r²SCAN run on brezinaite (Cr3S4) [C2/m] finished: calculated electronic band gap = 0.00 eV
HSE run on Cs2HgNiCl6 [No. 139] finished: calculated electronic band gap = 1.85 eV
HSE run on AgCd2AlSe4 [I-42m] finished: calculated electronic band gap = 1.81 eV
HSE run on Li2CdSiTe4 [No. 121] finished: calculated electronic band gap = 2.10 eV
DD-r²SCANH with spin-orbit coupling run on NASICON-type TlTi2(PO4)3 finished: calculated electronic band gap = 5.13 eV
r²SCAN+rVV10 run on Hf2GaSbP2 [No. 115] finished: calculated electronic band gap = 0.00 eV
HSE run on MnPtAsO6 [No. 163] finished: calculated electronic band gap = 1.65 eV
HSE06+D3 run on Al2SbP [I-42d] finished: calculated electronic band gap = 1.74 eV
HSE run on Zn3Al2S6 [No. 146] finished: calculated electronic band gap = 3.85 eV
r²SCAN run on Ca2Ir3Al9 [Cmcm] finished: calculated electronic band gap = 0.00 eV
HSE run on Al4C2SeS [No. 156] finished: calculated electronic band gap = 3.37 eV
r²SCAN+rVV10 run on Ba2TmCl7 [No. 14] (remark: 4f levels left out) finished: calculated electronic band gap = 5.44 eV
HSE06+D3 run on Ba2Cu2ZrS5 [No. 12] finished: calculated electronic band gap = 0.88 eV
r²SCAN run on IrGe [No. 62] finished: calculated electronic band gap = 0.00 eV; vs expt.: band gap 0 eV (a metal, no gap)
HSE run on TbNbO4 [C2/c] (remark: 4f levels left out) finished: calculated electronic band gap = 5.24 eV
r²SCAN+rVV10 run on Tb3Se4 [No. 220] (remark: 4f levels left out) finished: calculated electronic band gap = 0.00 eV
r²SCAN run on BiGa2S4 [No. 126] finished: calculated electronic band gap = 2.89 eV
HSEsol run on Ga16MoTe7Se32 [No. 87] finished: calculated electronic band gap = 2.59 eV
r²SCAN run on Mn10Sn3Ge3 [No. 189] finished: calculated electronic band gap = 0.00 eV
HSE run on LuBi(BO3)2 [No. 148] finished: calculated electronic band gap = 5.28 eV
r²SCAN run on BiAsS3 [No. 33] finished: calculated electronic band gap = 1.63 eV
G0W0 with spin-orbit coupling run on Sn2Te5 [No. 12] finished: calculated electronic band gap = 0.41 eV
DD-r²SCANH run on NdBrF2 [No. 166] (remark: 4f levels left out) finished: calculated electronic band gap = 7.76 eV
HSE run on Ho2Te3 [No. 70] (remark: 4f levels left out) finished: calculated electronic band gap = 1.09 eV